SG4 predicts that C18H8N4O2 in C2/m (pressure: 2 GPa) (remark: doubtful) has a m_e* of 1.40 m0.
SevenNet-0 (machine-learned potential) gives LaSc2O4 in Cmcm an incompressibility of 141 GPa.
HLE17 gives Al6SbAs5 in R3 a hole conductivity effective mass (directional harmonic mean) of 0.332 m0.
PET-OMat-S (machine-learned potential) predicts that Ti3Se4 in C2/m ([010], [001] shear strain component = +1.2%) has a strain energy E_s of 0.365 meV per atom and a shearing stress (τ) of 0.494 GPa.
PBEsol predicts that InPt2U in I4/mmm has an incompressibility of 162 GPa.
PBEsol gives Ti3Cu4 in I4/mmm (-0.75% uniaxial strain along [110]) a D(E) averaged from about 0.2 eV below to about 0.2 eV above E_F of 0.546 states/eV per atom, a spin polarisation near the Fermi level of 3.14 %, a highest spin magnetic moment among all atomic sites of 0.228 μ_B, a strain energy E_s of 0.688 meV per atom and a σ (uniaxial, tension positive) of -1.701 GPa. Experimentally, unstrained Ti3Cu4 (I4/mmm) has an ordered moment of 0.17 μB (single crystal, for Ti, 5 K, single-crystal neutron diffraction).
HSE06 predicts that ScCoBC in Pmm2 has a computed band gap of 0.0 eV.
TM predicts that Mg2K3F7 in I4/mmm has a m_e* of 0.61 m0.
MACE-MPA-0 (machine-learned potential) predicts that Ba4RhAu in C2/m has a lowest zone-center optical phonon frequency (negative if imaginary) of 35.25 cm^-1.
GW (G₀W₀@r²SCAN) predicts that ordered BaSe0.8Te0.2 in I4/m has a computed band gap of 3.2 eV.
PBEsol gives IrFe4 in I4/m (under biaxial strain of +2.4% in the (100) plane) (remark: doubtful) a strain energy E_s of 12.49 meV per atom.
PET-OMat-S (machine-learned potential) predicts that Ta2VWN4 in P3m1 (-3.6% biaxial strain in the (0001) plane, other dimensions held) has a strain energy E_s of 73.12 meV per atom and a mean in-plane stress σ_∥ (positive = tensile) of -34.26 GPa.